## Al2NP in P3m1, #156
r2SCAN results
volume: 14.9 Å³ per atom

## Ba2ZrPbO6 in P4/mmm, #123
SevenNet-0 (machine-learned potential) results
volume: 15.9 Å³ per atom

## Cd2HgSe3 in P3m1, #156
PET-OMat-S (machine-learned potential) results
volume: 30.2 Å³ per atom

## RhPd in P-6m2, #187
PET-OMat-S (machine-learned potential) results
volume: 14.7 Å³ per atom

## Al7InN8 in P3m1
r2SCAN results
volume: 11.0 Å³ per atom

## LiMg4B3N6 in Im-3m, #229
r2SCAN results
volume: 10.4 Å³ per atom

## HfSnGeSiO8 in P-1, #2
PBE results
volume: 10.7 Å³ per atom

## RhCo in Amm2
MACE-MPA-0 (machine-learned potential) results
volume: 12.9 Å³ per atom

## Si3As4 in P-43m
r2SCAN results
volume: 21.6 Å³ per atom

## Pd2GeSi in Pmn21
PET-OMat-S (machine-learned potential) results
volume: 15.8 Å³ per atom

## TiV2WO10 in Pmn21
PET-OMat-S (machine-learned potential) results
volume: 16.2 Å³ per atom

## Al2InGaN4 in Pm
LDA results
volume: 11.6 Å³ per atom

## CdZn4Te3Se2 in Cm, #8
LDA results
volume: 26.0 Å³ per atom

## NiSi in Pmmn, #59
PET-OMAD-S (machine-learned potential) results
volume: 11.3 Å³ per atom
measured: NiSi (Pnma): volume = 12.09 Å³/atom (diffraction)

## TiPN3 in Amm2, #38
r2SCAN results
volume: 12.7 Å³ per atom

## TaTiO4 in Cmmm
PBE results
volume: 11.5 Å³ per atom

## NbMoS2Se2 in Pm, #6
GFN1-xTB (tight binding) results
volume: 17.8 Å³ per atom

## IrPd2Ni3Si3 in Amm2, #38
r2SCAN results
volume: 12.4 Å³ per atom

## ordered Cs1.5Rb0.5O in R-3m, #166
SevenNet-l3i5+D3(BJ) (machine-learned potential) results
volume: 33.8 Å³ per atom

## LaCu2Sn2 in P4/nmm
PET-MAD-S 1.6 (machine-learned potential) results
volume: 21.3 Å³ per atom
measured: volume = 20.94 Å³/atom (diffraction)

## LaTaO4 in P2/c
MACE-MPA-0 (machine-learned potential) results
volume: 14.1 Å³ per atom
measured: LaTaO4 (Cmc21): volume = 13.61 Å³/atom (diffraction)

## Ag10SbPS8 in Cm, #8
SevenNet-0 (machine-learned potential) results
volume: 22.6 Å³ per atom

## SbO in Pm-3m, #221
PBEsol results
volume: 16.4 Å³ per atom

## kieserite-type ZnH2SeO5
PBE results
volume: 11.3 Å³ per atom

## NiAl5 in P2/m
PET-OMat-S (machine-learned potential) results
volume: 14.9 Å³ per atom

## PdTe2 in Pa-3, #205
PET-OMat-S (machine-learned potential) results
volume: 24.9 Å³ per atom
measured: PdTe2 (P-3m1): volume = 23.90 Å³/atom (113 K, diffraction)

## face-centered cubic Zr
r2SCAN results
volume: 23.3 Å³ per atom
measured: Zr (Im-3m): volume = 23.72 Å³/atom (diffraction)

## CdO in Fm-3m, #225
PBEsol results
volume: 12.9 Å³ per atom
measured: volume = 12.94 Å³/atom (diffraction)

## alpha-SrSi2
PBEsol results
volume: 22.7 Å³ per atom
measured: volume = 23.26 Å³/atom (diffraction)

## Y2O3 in R-3c
PBE results
volume: 14.8 Å³ per atom
measured: Y2O3 (Ia-3): volume = 14.89 Å³/atom (diffraction)

## Fe2CoNi in P4/mmm, #123
PBE results
volume: 11.5 Å³ per atom

## ordered Si0.5Ge0.5C in P31m, #157
GFN1-xTB (tight binding) results
volume: 12.2 Å³ per atom